{"compound": "PtSn4S10", "space_group": "P-3m1, no. 164", "system": "neutral vacancy on the S sublattice (site 4 of 5), periodic cell with 45 atoms", "method": "DFT (r2SCAN)", "calculated widest gap near the Fermi level [eV]": 1.040, "calculated gap between filled and empty levels [eV]": 1.040}
{"compound": "stannite copper zinc tin sulfide", "method": "vdW-DF3-opt1", "remark": "doubtful", "calculated widest gap near the Fermi level [eV]": 0.284}
{"compound": "ordered In0.5Ga0.5S0.25Se0.75", "space_group": "P1, no. 1", "system": "neutral vacancy on the Se sublattice (site 4 of 6), periodic cell with 32 atoms", "method": "r2SCAN+D3(BJ)", "calculated widest gap near the Fermi level [eV]": 0.833, "calculated gap between filled and empty levels [eV]": 0.833}
{"compound": "cadmium germanium diphosphide chalcopyrite", "system": "Ge-site Ag, 1/8 substitution", "experimental value": "undoped CdGeP2 (chalcopyrite, I-42d): band gap = 1.8 eV (298 K)", "method": "r2SCAN+D3(BJ)-ATM", "calculated widest gap near the Fermi level [eV]": 0.876, "calculated gap between filled and empty levels [eV]": 0.000}
{"compound": "SnZnAg2S2Te2", "space_group": "Fmm2, no. 42", "method": "hybrid DFT (HSE06)", "calculated widest gap near the Fermi level [eV]": 0.321, "calculated gap between filled and empty levels [eV]": 0.321}
{"compound": "GaAgSSe", "space_group": "I212121, no. 24", "system": "Se-site Sb, dopant: Sb, 25%", "experimental value": "GaAgSSe (alloy, I-42d): band gap = 2.33 eV (nanostructure, UV-vis absorption edge extrapolation)", "method": "DFT (r2SCAN)", "calculated widest gap near the Fermi level [eV]": 0.624, "calculated gap between filled and empty levels [eV]": 0.000}
{"compound": "Sc2In3AlN6", "space_group": "Cm", "system": "neutral Al-on-In antisite (site 2 of 3), 24-atom cell", "method": "N12-SX", "calculated widest gap near the Fermi level [eV]": 2.667, "calculated gap between filled and empty levels [eV]": 2.667}
{"compound": "aluminium titanate", "space_group": "Cmc21, no. 36", "method": "AM05", "calculated widest gap near the Fermi level [eV]": 3.317, "calculated gap between filled and empty levels [eV]": 3.317}
{"compound": "MgCd3S2Se2", "space_group": "Amm2", "method": "hybrid DFT (HSE06)", "calculated widest gap near the Fermi level [eV]": 2.121, "calculated gap between filled and empty levels [eV]": 2.121}
{"compound": "Pm2O3", "space_group": "P-3m1", "system": "neutral Pm interstitial, 30-atom cell", "method": "DFT (PBEsol)", "remark": "4f levels left out", "calculated widest gap near the Fermi level [eV]": 2.919, "calculated gap between filled and empty levels [eV]": 0.000}
{"compound": "magnesium aluminum oxide", "space_group": "Cmcm, no. 63", "system": "O-site C (next to 3 Al), dopant: C, 2.5%", "method": "BLYP", "remark": "doubtful", "calculated widest gap near the Fermi level [eV]": 2.463}
{"compound": "ordered W0.5Mo0.5Te2", "system": "W-site Cr in a sheet, 1/6 substitution", "method": "hybrid DFT (HSE06)", "calculated widest gap near the Fermi level [eV]": 1.289, "calculated gap between filled and empty levels [eV]": 1.289}
{"compound": "TiBrI2", "space_group": "Amm2", "system": "Sn substituting for Ti, 1 in 8", "method": "HSE06+D3(BJ)", "calculated widest gap near the Fermi level [eV]": 1.029, "calculated gap between filled and empty levels [eV]": 1.029}
{"compound": "AuCs2Br7", "space_group": "I4/mmm, no. 139", "system": "neutral interstitial Au, periodic cell with 30 atoms", "method": "r2SCAN+rVV10", "remark": "doubtful: the cell, or its vacuum, may be too small for this result", "calculated widest gap near the Fermi level [eV]": 0.790}
{"compound": "Al4In2As3Sb3", "space_group": "Cm, no. 8", "system": "Al-site Ga (site 1 of 4), dopant: Ga, 12.5%", "method": "HISS", "calculated widest gap near the Fermi level [eV]": 1.375, "calculated gap between filled and empty levels [eV]": 1.375}
{"compound": "trirutile magnesium ditantalate", "system": "Mg-site Pb, 1/4 substitution", "experimental value": "undoped MgTa2O6 (P42/mnm): band gap = 4.28 eV (absorption edge in optical transmission)", "method": "DFT (r2SCAN)", "calculated widest gap near the Fermi level [eV]": 1.550, "calculated gap between filled and empty levels [eV]": 1.550}
{"compound": "In3Ga4As7", "space_group": "P1", "method": "TPSSh", "calculated widest gap near the Fermi level [eV]": 0.622, "calculated gap between filled and empty levels [eV]": 0.622}
{"compound": "NbLa2O5", "space_group": "I4/m, no. 87", "system": "Nb-site Fe, 1/4 substitution", "method": "hybrid DFT (HSE06)", "calculated widest gap near the Fermi level [eV]": 2.383, "calculated gap between filled and empty levels [eV]": 2.383, "net spin moment of the cell [μB]": 3, "largest spin moment on one atom [μB]": 2.619}
{"compound": "HfTiGe2O8", "space_group": "Pm", "system": "N substituting for O (site 7 of 8), 1 in 32", "method": "r2SCAN+rVV10", "calculated widest gap near the Fermi level [eV]": 2.082, "calculated gap between filled and empty levels [eV]": 2.082}
{"compound": "Ga2InP3", "space_group": "Pmn21, no. 31", "system": "P-site Ge (next to 1 Ga and 3 In), 1/12 substitution", "method": "hybrid DFT (HSE06)", "calculated widest gap near the Fermi level [eV]": 1.026, "calculated gap between filled and empty levels [eV]": 0.000}
{"compound": "ScAlN2", "space_group": "P2/m", "method": "DFT (PBEsol)", "calculated widest gap near the Fermi level [eV]": 0.676, "calculated gap between filled and empty levels [eV]": 0.676}
{"compound": "copper selenophosphate", "space_group": "Pmn21, no. 31", "system": "P-site Ti, 1/4 substitution", "experimental value": "undoped Cu3PSe4 (Pmn21): band gap = 1.35 eV (optical band gap)", "method": "vdW-DF2", "calculated widest gap near the Fermi level [eV]": 0.278, "calculated gap between filled and empty levels [eV]": 0.000}
{"compound": "VNi2PO7", "space_group": "Cm, no. 8", "method": "hybrid DFT (HSE06)", "calculated widest gap near the Fermi level [eV]": 3.745, "calculated gap between filled and empty levels [eV]": 3.745, "largest spin moment on one atom [μB]": 1.762}
{"compound": "AgCaAsO4", "space_group": "I-4, no. 82", "system": "Ca-site Sr, 1/4 substitution", "method": "TPSS", "calculated widest gap near the Fermi level [eV]": 1.861, "calculated gap between filled and empty levels [eV]": 1.861}
{"compound": "ordered Pb3CdSe0.5Te3.5", "space_group": "Pm, no. 6", "system": "neutral antisite Cd on the Pb sublattice (site 6 of 6), periodic cell with 32 atoms", "method": "DD-RSH-CAM", "calculated widest gap near the Fermi level [eV]": 0.740, "calculated gap between filled and empty levels [eV]": 0.740}
{"compound": "ordered AuBr0.5I0.5", "space_group": "Cmme, no. 67", "method": "DD-r2SCANH", "calculated widest gap near the Fermi level [eV]": 2.735, "calculated gap between filled and empty levels [eV]": 2.735}
{"compound": "ordered Hg0.5Zn0.5S0.5Se0.5", "space_group": "P2221, no. 17", "method": "WC", "calculated widest gap near the Fermi level [eV]": 0.284, "calculated gap between filled and empty levels [eV]": 0.284}
{"compound": "Zn2HgS3", "space_group": "Pmm2, no. 25", "method": "M06-SX", "calculated widest gap near the Fermi level [eV]": 2.189, "calculated gap between filled and empty levels [eV]": 2.189}
{"compound": "ordered Cd0.25Zn0.75S0.5Te0.5", "space_group": "Pm, no. 6", "system": "neutral antisite Te on the Zn sublattice (site 3 of 3), periodic cell with 32 atoms", "method": "hybrid DFT (HSE06)", "calculated widest gap near the Fermi level [eV]": 1.107, "calculated gap between filled and empty levels [eV]": 1.107}
{"compound": "Ga6AlN7", "space_group": "R3m", "system": "Ge substituting for Ga (site 5 of 6), 5.56% Ge", "method": "DFT (LDA)", "calculated widest gap near the Fermi level [eV]": 1.570, "calculated gap between filled and empty levels [eV]": 0.000}
{"compound": "ordered In0.75Ga0.25P0.375As0.625", "space_group": "P1, no. 1", "system": "neutral vacancy on the In sublattice (site 5 of 6), periodic cell with 32 atoms", "method": "hybrid DFT (HSE06)", "calculated widest gap near the Fermi level [eV]": 0.727, "calculated gap between filled and empty levels [eV]": 0.000}
{"compound": "barium metaniobate", "space_group": "Pbam, no. 55", "system": "Nb-site Re, 1/8 substitution", "experimental value": "undoped BaNb2O6 (C2221): band gap = 3.77 eV (powder, diffuse reflectance)", "method": "DFT (LDA)", "remark": "doubtful: the moment doesn't fit the electron count, so bands are partly filled on this k-mesh", "calculated widest gap near the Fermi level [eV]": 1.592, "calculated gap between filled and empty levels [eV]": 0.000}